Computed values

The (211) facet of ZnHf [Pm-3m] was studied in r2SCAN meta-GGA, where its work function Φ equals 3.9 eV.
Within GGA-PBE, Co5MnTi2B2 [P4/mbm] is found to have a magnetic moment of 0.5 μB/atom.
K3SbS4 [I-43m] (no spin) was studied in GGA-PBE, where its V/N equals 30 Å³/atom. Experimentally, K3SbS4 (Cmc21) has a volume of 29.12 Å³/atom (diffraction).
Within GGA-PBE, PbRhHo [P-62m] is found to have a density of 11.98 g/cm3, an energy relative to the most stable decomposition products of -50 meV/atom and a total DOS at the Fermi energy of 0.66 per eV per atom.
SnLiNaS2 [P4/nmm] was studied in HSEsol, where its magnetic moment equals 0.0 μB/atom.
Within r2SCAN+D4, SiNH6F2 [P-3] is found to have a V/N of 10 Å³/atom.
Within HSE06 hybrid DFT, Sb2O2S [I4/mmm] is found to have a calculated minimum vertical gap between the valence and conduction bands of 1.83 eV.
Within GGA-PBEsol, tetragonal gamma-AlLiO2 is found to have an E_form of -2.8 eV/atom. Measurements on it find a formation enthalpy of -1190 kJ/mol (298 K, Kubaschewski's thermochemical tables).
Pd2CaAs2 [I4/mmm] was studied in r2SCAN meta-GGA, where its E_form equals -0.8 eV/atom.
NiScYbSi2 [C2/m] was studied in r2SCAN meta-GGA, where its E_form equals -0.8 eV/atom.
KCoO2 [I-42d] (transition: Néel) was studied in r2SCAN+U fit to orders, where its paramagnetic Curie temperature θp by total-energy mapping of magnetic orders equals -1366 K, its width of the magnon spectrum from mapping the energies of magnetic orders onto a spin model equals 146 meV and its magnon speed from a fit to the energies of magnetic configurations equals 47.5 km s⁻¹.
Pt3CuO6 [Cmmm] was studied in r2SCAN+rVV10, where its magnetic moment equals 0.1 μB/atom.
SrCa4Mg4In [P4/m] was studied in r2SCAN meta-GGA, where its density equals 2.41 g/cm3, its energy relative to the most stable decomposition products equals 49 meV/atom, its cohesive energy Ec equals 2.12 eV/atom and its total DOS at the Fermi energy equals 0.71 per eV per atom.
Within r2SCAN meta-GGA, CsBaPtAu [F-43m] is found to have an E_form of -0.4 eV/atom.
Be2AuCo2 [I4/mmm] was studied in r2SCAN meta-GGA, where its max. atomic moment equals 1.76 μ_B, its magnetisation μ0M equals 0.69 T, its Fermi-level spin polarization magnitude equals 63 % and its energy gain of the FM state over the most stable alternative spin configuration equals 10.2 meV per magnetic atom.
Cr3Ta3BP2 [P-62m] was studied in r2SCAN meta-GGA, where its density equals 11.36 g/cm3, its energy relative to the most stable decomposition products equals 47 meV/atom, its cohesive energy Ec equals 5.87 eV/atom and its total DOS at the Fermi energy equals 0.17 per eV per atom.